## Mn2Na3O6Sb in No. 12
hybrid DFT (HSE06) results
total magnetic moment per atom: 0.00 μB/atom

## AlCo2Mn in No. 225, -1.6% (110) biaxial strain
v2-sregTM results
total magnetic moment per atom: 1.00 μB/atom
lab value: unstrained AlCo2Mn (Fm-3m): saturation moment per atom 0.99 μB (polycrystal, 5 K, SQUID magnetometry)

## Ru9Co in P-6m2
TPSS results
total magnetic moment per atom: 0.14 μB/atom

## Co3Ni2Y in No. 191, ↑↑ spin arrangement
DFT (r2SCAN) results
total magnetic moment per atom: 0.97 μB/atom

## CNaO5Pu in No. 194
mBEEF results
total magnetic moment per atom: 0.38 μB/atom

## Cu4MnZn5 in No. 123
PBEsol+SOC results
total magnetic moment per atom: 0.27 μB/atom

## Mn4Se8Sn in No. 166, ferromagnetic order
rMS-RPBEl results
total magnetic moment per atom: 1.08 μB/atom

## La2CoPtC in P4/mmm, on the lattice of La2CoAuC
r2SCAN+rVV10 results
total magnetic moment per atom: 0.00 μB/atom

## AuFe2Nb3 in No. 123
DFT (r2SCAN) results
total magnetic moment per atom: 0.37 μB/atom

## CoNi in P4/nmm
HISS results
total magnetic moment per atom: 1.34 μB/atom
lab value: Co0.5Ni0.5 (alloy, fcc, Fm-3m): saturation moment per atom 1.173 μB (298 K)

## C6H8Cl6Cu2N4 in P-1, -1.6% biaxial strain in the (001) plane
rVV10 results
remark: not the ground state
total magnetic moment per atom: 0.08 μB/atom

## Co3NiRu3 in No. 160
DFT (r2SCAN) results
total magnetic moment per atom: 1.08 μB/atom

## AgBr6CuIr in No. 146, -1.2% (0001) biaxial strain
HSE06+D3(BJ) results
total magnetic moment per atom: 0.11 μB/atom

## MnCu2Zn in P4/mmm
BEEF-vdW results
total magnetic moment per atom: 0.00 μB/atom

## MnCoGe in P63/mmc
DFT (r2SCAN) results
total magnetic moment per atom: 1.45 μB/atom
lab value: saturation moment per atom 0.9267 μB (hexagonal Ni2In-type, literature measurement)

## MnPt6Sc4Ti in No. 164, in the unit cell of Sc4TiMnNi6
DFT-PBEsol results
total magnetic moment per atom: 0.20 μB/atom

## Cu3HfMn2 in No. 123, in the unit cell of HfMn2Zn3
DFT (r2SCAN) results
total magnetic moment per atom: 0.09 μB/atom

## Ni4Au3 in I4/mmm
DFT (LDA) results
total magnetic moment per atom: 0.26 μB/atom

## Heusler Co2HfSn
DFT (r2SCAN) results
total magnetic moment per atom: 0.50 μB/atom
lab value: saturation moment per atom 0.3875 μB

## GdNiPb2 in No. 129
EV93 results
total magnetic moment per atom: 1.77 μB/atom

## CoMn4Ni4Pt in No. 83, +2% (001) biaxial strain
DFT-PBEsol results
remark: not the ground state
total magnetic moment per atom: 1.64 μB/atom

## CuFeGa2Ir2Ti2 in No. 115
BEEF-vdW results
total magnetic moment per atom: 0.16 μB/atom

## FeLaPtScZn4 in No. 38
SOGGA results
total magnetic moment per atom: 0.23 μB/atom

## Cl3CoLi in No. 36, alternating spin-up and spin-down (001) planes
TASK results
total magnetic moment per atom: 0.00 μB/atom